Simulation summary

Q: What does r2SCAN+rVV10 give for La3As4 (space group Cm)?
A: The volume is 28.7 Å³/atom.

Task: estimate the r2SCAN+rVV10 result for NbTiAg2S4 (space group P2_1/m).
Answer: volume 19.3 Å³/atom

Task: estimate the r2SCAN+rVV10 result for PtGaTaTe5 (space group C2/m).
Answer: volume 29.1 Å³/atom

When ZnAs2 (P21/c) is measured, the volume is 23.29 Å³/atom (diffraction).
Task: estimate the r2SCAN+rVV10 result for zinc diarsenide (space group I4_1/amd).
Answer: volume 22.4 Å³/atom

Task: estimate the r2SCAN result for Os2NiO6 (space group P4_2/mnm).
Answer: volume 10.4 Å³/atom

Task: estimate the r2SCAN+U+rVV10 result for ZrMnPbO5 (space group R32).
Answer: volume 12.2 Å³/atom

Q: What does r2SCAN give for TiAlScO5 (space group Cmc2_1)?
A: The volume is 11.3 Å³/atom.

Task: estimate the r2SCAN+rVV10 result for AlMn3MoAs4 (space group C2/m).
Answer: volume 17.0 Å³/atom

Q: What does r2SCAN give for Ba5GeN2 (space group Pm)?
A: The volume is 35.9 Å³/atom.

Task: estimate the r2SCAN result for La2FeNiSi2 (space group Pccm).
Answer: volume 20.3 Å³/atom

Q: What does r2SCAN give for TlVH (space group Pmm2)?
A: The volume is 15.3 Å³/atom.

Task: estimate the r2SCAN result for La7B (space group P2_1/m).
Answer: volume 34.3 Å³/atom

Task: estimate the r2SCAN result for Co2Cu4K2S5 (space group I4/mmm).
Answer: volume 17.8 Å³/atom

Q: What does r2SCAN+rVV10 give for OsTm4CaTe4 (space group I4/m)?
A: The volume is 28.4 Å³/atom.

Q: What does r2SCAN+rVV10 give for Si3As2S3 (space group P2_1/c)?
A: The volume is 22.5 Å³/atom.

Task: estimate the r2SCAN+rVV10 result for Sn5Te4 (space group I4/m).
Answer: volume 31.6 Å³/atom

Q: What does r2SCAN give for SrCoP (space group I41md)?
A: The volume is 20.6 Å³/atom.

Task: estimate the r2SCAN+rVV10 result for NbLa3S5 (space group P2_1/m).
Answer: volume 24.2 Å³/atom

Task: estimate the r2SCAN result for RuGaO4 (space group P2_12_12).
Answer: volume 10.2 Å³/atom

Task: estimate the r2SCAN result for SnSF2 (space group P4/nmm).
Answer: volume 20.7 Å³/atom

Q: What does HSE06+D3 give for Cu2OsTi8Te (space group P3m1)?
A: The volume is 14.9 Å³/atom.

Q: What does r2SCAN give for iron digermanide (space group P4/mmm)?
A: The volume is 15.3 Å³/atom.

Task: estimate the r2SCAN result for TiGeRuO6 (space group P-1).
Answer: volume 10.1 Å³/atom

Q: What does r2SCAN give for CrMn2Pd (space group Pmma)?
A: The volume is 14.5 Å³/atom.